Computed values

We ran HSE on InTeS (space group Cmcm) (at 1.5 GPa) and found that its volume per atom is 25.7 Å3/atom.
We ran HISS on Gd2S3-type scandium oxide and found that its volume per atom is 10.2 Å3/atom. Experimentally, Sc2O3 (Ia-3) has a volume of 11.92 Å³/atom (diffraction).
We ran HSE on Al<sub>4</sub>Ir<sub>5</sub>W (space group P4/mmm) and found that its volume per atom is 13.5 Å3/atom.
When Al<sub>3</sub>Rh<sub>2</sub>Ir (space group Cmmm) is calculated with vdW-DF3-opt2, the volume per atom is 13.4 Å3/atom.
We ran PET-MAD-S 1.6 (machine-learned potential) on GaKPH (space group P3m1) and found that its volume per atom is 19.8 Å3/atom.
We ran PET-MAD-S 1.6 (machine-learned potential) on ZrBa<sub>2</sub>Li<sub>2</sub>S<sub>5</sub> (space group C2/m) (under biaxial strain of -1% in the (001) plane) and found that its volume per atom is 23.3 Å3/atom.
When cubic Laves phase Cr<sub>2</sub>Nb (uniaxially strained by +0.8% along [001]) is calculated with GGA-PBEsol, the volume per atom is 13.5 Å3/atom. Measurements on unstrained Cr2Nb (Fd-3m) find a volume of 14.13 Å³/atom (diffraction).
When Bi<sub>6</sub>Ga<sub>5</sub>In (space group P3m1) is calculated with r²SCAN, the volume per atom is 33.1 Å3/atom.
When CaLa<sub>2</sub>CSn (space group P4/mmm) is calculated with HISS, the volume per atom is 27.5 Å3/atom.
When InAgCa<sub>2</sub> (space group P4/mmm) is calculated with PET-MAD-S 1.6 (machine-learned potential), the volume per atom is 26.6 Å3/atom.
We ran HSE on In<sub>5</sub>CuY (space group P4/mmm) and found that its volume per atom is 23.4 Å3/atom.
We ran DFT-LDA on BaPt4Cd (space group F-43m) and found that its volume per atom is 18.6 Å3/atom.